Simulation summary

Experimentally, undoped Ta2MgO6 (P42/mnm) has a band gap of 4.28 eV (absorption edge in optical transmission). HSE predicts that Fe substituting for Mg in Ta2MgO6 (space group P42/mnm) (1 out of 4) (remark: doubtful) has a calculated largest spacing between adjacent energy levels near the Fermi level of 2.516 eV.
r2SCAN+D3(BJ)-ATM predicts that Se substituting for Br (3-fold site) in Rb2PoBr6 (space group I4/m) (1 out of 24) (remark: doubtful) has a calculated largest spacing between adjacent energy levels near the Fermi level of 1.621 eV.
LDA predicts that Bi substituting for Te (next to 3 Ga) in a sheet of In2Ga4Te3S3 (1 in 9) has a calculated largest spacing between adjacent energy levels near the Fermi level of 0.816 eV and a calculated electronic gap between occupied and empty levels of 0.000 eV.
HSE predicts that Al substituting for In in InKO2 (space group R-3m) (1 out of 7) has a calculated largest spacing between adjacent energy levels near the Fermi level of 3.860 eV and a calculated electronic gap between occupied and empty levels of 3.860 eV.
HISS predicts that ordered ZnIn0.5Al1.5O4 (space group R-3m) has a calculated largest spacing between adjacent energy levels near the Fermi level of 5.651 eV and a calculated electronic gap between occupied and empty levels of 5.651 eV.
HSE gives FeGe5N6O3 (space group P1) (far pair) a calculated largest spacing between adjacent energy levels near the Fermi level of 1.712 eV, a calculated electronic gap between occupied and empty levels of 0.872 eV, a net μ_spin per cell of 8 μB, a largest single-site spin moment (m_max) of 3.713 μB and a pair interaction energy E_int (negative values indicate attraction) of -0.044 eV.
DSH gives a neutral O interstitial in MgCd2Zn4O7 (space group Cm) (42-atom cell) a calculated largest spacing between adjacent energy levels near the Fermi level of 3.335 eV and a calculated electronic gap between occupied and empty levels of 3.335 eV.
LDA gives ordered Ge0.6875Si0.3125 (space group Cm) a calculated largest spacing between adjacent energy levels near the Fermi level of 0.349 eV and a calculated electronic gap between occupied and empty levels of 0.349 eV.
As measured, TiBaO3 (perovskite) has a band gap of 3.4 eV (thermal gap (electron-hole ionisation enthalpy), extrapolated to 0 K). CAM-B3LYP predicts that TiBaO3 (space group C2221) has a calculated largest spacing between adjacent energy levels near the Fermi level of 6.675 eV and a calculated electronic gap between occupied and empty levels of 6.675 eV.
HSE gives SrPd2S4 (space group P21/m) a calculated largest spacing between adjacent energy levels near the Fermi level of 1.737 eV and a calculated electronic gap between occupied and empty levels of 1.737 eV.
As measured, Cd0.25Zn0.75Se (alloy, F-43m) has a band gap of 2.46 eV (film, 15 K, photoluminescence). CAM-B3LYP gives Mg substituting for Zn (site 1 of 3) in ordered Cd0.25Zn0.75Se (space group Cm) (1 out of 12) a calculated largest spacing between adjacent energy levels near the Fermi level of 4.566 eV and a calculated electronic gap between occupied and empty levels of 4.566 eV.
HSE predicts that Sb substituting for Si in MgCa2BaSi2O8 (space group P-3) (1 out of 6) has a calculated largest spacing between adjacent energy levels near the Fermi level of 2.224 eV, a calculated electronic gap between occupied and empty levels of 1.898 eV, a net μ_spin per cell of 1 μB and a largest single-site spin moment (m_max) of 0.256 μB.